Simulation summary

* MgIn2N2F2 (F-43m): PBE+D3(BJ) (remark: doubtful: it includes the strain energy of another functional's geometry) ΔE_f -0.96 eV per atom
* CeGa2 (P6/mmm): PBEsol (remark: doubtful) a 4.221 Å, unit cell dimension c 4.113 Å; vs measured: a = 4.321, c = 4.32 Å (C32)
* Hf3GeO8 (Cmmm): MACE-MPA-0+D3(BJ) (machine-learned potential) average volume per atom 11.8 Å³ per atom
* GeSe, two-dimensional crystal: PBEsol (remark: doubtful) electron effective mass 0.19 m₀
* Rb2KVF6 (Fm-3m), -3.6% uniaxial strain along [111]: PET-OMat-S (machine-learned potential) elastic strain energy 2.225 meV per atom, uniaxial stress (tension positive) -1.105 GPa
* cubic Ba₂ZrSnO₆ (Fm3̄m): PBE ΔE_f -2.79 eV per atom
* zinc-blende Si₀.₅Ge₀.₅: PBEsol bulk modulus K 81 GPa
* 4H-SiC, +1% axial strain along [0001] at fixed cross-section: PBEsol (remark: without LO-TO splitting) highest phonon wavenumber at q = 0 (without LO–TO splitting) 894 cm^-1; vs measured: unstrained SiC (3-layer polytype, F-43m): highest zone-centre phonon 795 cm⁻¹ (Raman)
* Nb4CN3 (Pmm2), at 12 GPa: PET-OMat-S (machine-learned potential) average volume per atom 10.9 Å³ per atom
* alpha-CaF₂, at a pressure of 2.5 GPa: PBEsol+D3(BJ) average volume per atom 12.7 Å³ per atom; vs measured: CaF2 (Fm-3m) at ambient pressure: volume 13.59 Å³/atom (diffraction)
* tetragonal SnSi₂Ge₃ (I4̄m2), +1.5% equibiaxial strain in (001): r²SCAN (remark: without LO-TO splitting) highest phonon wavenumber at q = 0 (without LO–TO splitting) 383 cm^-1
* orthorhombic HfZrNbN₃ (Imm2): PBEsol distance from hafnium to the furthest atom in its first coordination sphere 2.229 Å